Calculations on Sr4Bi2O (I4mm) with optB88-vdW yield a volume of 32.4 Å³/atom.

Calculations on KRb3I4Br2Cl2 (No. 1) with DFT (PBEsol) yield a volume of 41.3 Å³/atom.

With DFT (PBEsol), we obtain for Pb6MgSe7 (No. 139) a volume of 27.5 Å³/atom.

With HSE06 hybrid DFT, we obtain for V3Co2Ir (No. 12) a volume of 12.0 Å³/atom.

With PET-MAD-S 1.6 (machine-learned potential), we obtain for Zr6PtIn (No. 200) a volume of 21.4 Å³/atom.

Calculations on K5AuI4 (No. 12) with PET-OMAD-S (machine-learned potential) yield a volume of 41.7 Å³/atom.

In the lab, Al2Se3 (Cc) shows a volume of 24.63 Å³/atom (diffraction). With PET-OMAD-S (machine-learned potential), we obtain for Al2Se3 (dialuminum triselenide) (No. 44) a volume of 24.5 Å³/atom.

Calculations on Li3NbSe2Te2 (Cmm2) with MACE-MPA-0 (machine-learned potential) yield a volume of 33.2 Å³/atom.